DFT results

* tetragonal NiLaSi in I41md: MACE-MPA-0 (machine-learned potential) formation energy -0.73 eV/atom
* tetragonal TiSnSr2O6 in I4/m: B3LYP theoretical band gap 4.99 eV
* CdZnO2 in P-4m2, +2.4% biaxial strain in the (001) plane, other dimensions held: HSE06 theoretical smallest direct gap 1.425 eV
* zinc-blende ZnS in F-43m: LDA hole mass (harmonic mean over directions) 0.360 m_e, highest zone-centre vibration of the computed cell 337.3 cm⁻¹ [observed: hole mass 0.59 m_e (zincblende, 300 K)]
* Mn3Cu3HgAl5 in P4mm: PBEsol formation energy -0.16 eV/atom
* monoclinic Sc3Y2N5 in C2/m, +3% biaxial strain parallel to (100): PET-MAD-S 1.6+D3(BJ) (machine-learned potential) volume 13.2 Å³/atom
* WMoO6 in P21, -1.5% uniaxial strain along [010]: PBE volume 14.4 Å³/atom
* FeCoPtNi in Pmmm: PBE (remark: without LO-TO splitting) highest zone-center phonon 239 cm-1
* C15 Zn2Zr: rev-vdW-DF2 volume 16.5 Å³/atom [observed: volume 16.86 Å³/atom (diffraction)]
* rhombohedral WIn6O12 in R-3: HSE06@PBE theoretical smallest direct gap 3.736 eV
* tetragonal Ba6SiGeO10 in I-42m, +1% biaxial strain parallel to (110): PBEsol energy relative to the unstrained cell 1.304 meV/atom, mean in-plane stress, positive in tension 1.352 GPa
* Ca3SiSe in Imma, -3% biaxial strain in the (001) plane, other dimensions held: r2SCAN electron effective mass 0.57 m_e
* orthorhombic Zn9Cd in Amm2, -0.75% biaxial strain parallel to (001): r2SCAN lattice constant a 4.411 Å, lattice constant b 2.756 Å, lattice constant c 24.54 Å, density 7.801 g/cm³, mean distance to the nearest neighbour 2.705 Å, shortest distance from Zn to its first shell of neighbours 2.695 Å
* orthorhombic SnSiO4 in Cmmm, -3% biaxial strain parallel to (001): PBEsol static dielectric constant 13.4
* trigonal Hg2Pb2S3Se in P3m1, external pressure of 4.5 GPa: PET-OMat-S (machine-learned potential) volume 29.2 Å³/atom
* hexagonal Hf2N2S in P63/mmc, -1.5% biaxial strain parallel to (0001): PBEsol strain normal to the (0001) plane 1.164 %
* orthorhombic NiCoGeSi in Pmc21, +1.5% [100] uniaxial strain: PET-MAD-S 1.6 (machine-learned potential) energy relative to the unstrained cell 0.872 meV/atom, uniaxial stress, positive in tension 1.530 GPa
* monoclinic Sn2Ge2SeS2Te in Pm, +1.6% [001] uniaxial strain: rev-vdW-DF2 hole mass (harmonic mean over directions) 0.420 m_e, energy relative to the unstrained cell 0.812 meV/atom, uniaxial stress, positive in tension 0.703 GPa
* MnFeTi4O8 in F-43m, +1% biaxial strain in the (001) plane: PBE magnetic moment 0.42 μB/atom
* simple cubic Bi in Pm-3m, started as P21/m: PBE volume 35.2 Å³/atom [observed: Bi (R-3m): volume 35.38 Å³/atom (diffraction)]
* FeCl2, two-dimensional crystal: HSEsol largest spin moment on one atom 3.627 μB
* rhombohedral WSnLi2O6 in R3: r2SCAN hole mass (harmonic mean over directions) 2.519 m_e
* triclinic LaBN2 in P-1, +1.5% biaxial strain parallel to (010): MACE-MPA-0 (machine-learned potential) energy relative to the unstrained cell 3.985 meV/atom, mean in-plane stress, positive in tension 3.192 GPa
* monoclinic W4MoGe3Si7 in Cm: PET-OMat-S (machine-learned potential) (remark: without LO-TO splitting) highest zone-center phonon 399 cm-1